At the HSE06 level, Zn3WN4 [I-42m] (-1% biaxial strain in the (100) plane) shows a calculated band gap of 3.25 eV. Measurements on unstrained Zn3WN4 (Pmn21) find a band gap of 4.0 eV (powder, diffuse reflectance). According to HSE06, A15 Nb$_3$Ge (+1.5% uniaxial strain along [110], other dimensions held) has a calculated band gap of 0.00 eV. As measured, unstrained Nb3Ge (A15, Pm-3n) has a band gap of 0 eV (a metal, no gap). At the LDA level, tetragonal NbNi [P4/mmm] shows a calculated band gap of 0.00 eV. At the PBEsol level, tetragonal ordered Zn$_2$AsI$_{0.5}$Br$_{0.5}$ [I$\bar{4}$] (+0.8% biaxial strain in the (100) plane) shows a calculated band gap of 1.10 eV. At the HSE06 level, tetragonal SrGa$_2$Bi [P4/mmm] (on the lattice of SrSn2Bi) shows a calculated band gap of 0.00 eV. According to HISS+SOC, TaNbZnNi [P4mm] has a calculated band gap of 0.00 eV. According to HSE06, monoclinic ordered In$_{0.5}$Ga$_{0.25}$Al$_{0.25}$P [Cm] has a calculated band gap of 1.93 eV. Measurements on In0.5Ga0.25Al0.25P (alloy, F-43m) find a band gap of 2.25 eV (disordered alloy, at direct-indirect crossover composition). According to r2SCAN, hexagonal WN$_2$ [P$\bar{6}$m2] (+2.4% biaxial strain in the (10-10) plane, other dimensions held) has a calculated band gap of 0.99 eV. At the HSE06 level, tetragonal La$_2$RhSe [P4/mmm] shows a calculated band gap of 0.00 eV. According to HSE06, tetragonal AgInSe$_2$ [P$\bar{4}$m2] (on the lattice of AgGaSe2) has a calculated band gap of 0.94 eV. Experimentally, unstrained AgInSe2 (chalcopyrite, I-42d) has a band gap of 1.2 eV (direct). At the r²SCAN+rVV10 level, trigonal IrTeBr [P3m1] shows a calculated band gap of 1.33 eV. At the r2SCAN level, monoclinic In$_2$SSe$_2$ [Cm] shows a calculated band gap of 0.66 eV. According to HSE06, HfTiVN3 [P3m1] has a calculated band gap of 0.00 eV. According to PBEsol, α-ThSi2-type LaGe$_2$ (+1% uniaxial strain along [001]) has a calculated band gap of 0.00 eV. Experiment gives unstrained LaGe2 (ThSi2 type (tI12), I41/amd) a band gap of 0 eV (a metal, no gap). According to HSE06, GaNbO4 [Cmcm] (on the lattice of LuNbO4) has a calculated band gap of 4.57 eV. According to r²SCAN+D3(BJ), trigonal Ti$_3$S$_5$Se [P3m1] (remark: doubtful: the gap is so narrow that the bands may be crossed or inverted) has a calculated band gap of 0.04 eV. At the LDA level, GaAl2BP4 [Amm2] shows a calculated band gap of 0.81 eV. According to PBEsol+DMFT, trigonal RuNi [P$\bar{3}$m1] has a calculated band gap of 0.00 eV. At the PBEsol level, L12 Pt$_3$In (+2.4% uniaxial strain along [001]) shows a calculated band gap of 0.00 eV. As measured, unstrained Pt3In (Cu3Au type, Pm-3m) has a band gap of 0 eV (a metal, no gap). At the MS-B86bl level, Al6Si5 [R-3c] shows a calculated band gap of 0.82 eV. According to r²SCAN50, hexagonal RbCdP [P6$_3$/mmc] (on the lattice of KCdP) has a calculated band gap of 3.46 eV. According to HISS, monoclinic Ba$_4$NiPt [P2/m] has a calculated band gap of 0.00 eV. According to HSE06, Cs2Ni2CoS4 [Fmmm] has a calculated band gap of 2.31 eV. According to DSH, CsZnScF6 [P312] has a calculated band gap of 12.20 eV.